DFT results

PET-OMAD-S (machine-learned potential) predicts that tetragonal Ti<sub>3</sub>MoC<sub>2</sub>N<sub>2</sub> (P4mm) has a V/N of 9.7 Å3/atom.
rev-vdW-DF2 gives PtSb2 (Fm-3m) a V/N of 24.8 Å3/atom. When PtSb2 (Pa-3) is measured, the volume is 22.28 Å³/atom (diffraction).